First-principles data

When MgPt (P213, No. 198) is calculated with EAM (force field), the cell volume per atom is 18.0 A^3/atom.

We ran MACE-MPA-0+D3(BJ) (machine-learned potential) on HfSn3S8 (C2/m, No. 12) (+0.5% biaxial strain in the (100) plane) and found that its cell volume per atom is 22.2 A^3/atom.

We ran r2SCAN on NaMgBO3 (C2/c, No. 15) and found that its cell volume per atom is 9.8 A^3/atom. In the lab, it shows a volume of 10.02 Å³/atom (295 K, diffraction).

We ran LAK on beta-CsCl and found that its cell volume per atom is 42.2 A^3/atom. In experiments on it, the volume is 43.24 Å³/atom (diffraction).

We ran PBE on Na2PtO3 (Fddd, No. 70) (-2% biaxial strain in the (001) plane) and found that its cell volume per atom is 11.3 A^3/atom. When unstrained Na2PtO3 (Fddd) is measured, the volume is 11.17 Å³/atom (diffraction).

We ran GFN1-xTB (tight binding) on Mo3ReS8 (P-6m2) (at 1.5 GPa) (remark: doubtful: it relaxed to a cell whose proportions differ from the given one's by over 8%) and found that its cell volume per atom is 17.3 A^3/atom.

We ran PBEsol on PbCdSe2 (Cm, No. 8) and found that its cell volume per atom is 31.3 A^3/atom.

We ran PBEsol on PbHfO3 (Amm2) (+1.2% biaxial strain in the (100) plane) and found that its cell volume per atom is 14.4 A^3/atom. Measurements on unstrained PbHfO3 (Pbam) find a volume of 14.10 Å³/atom (100 K, diffraction).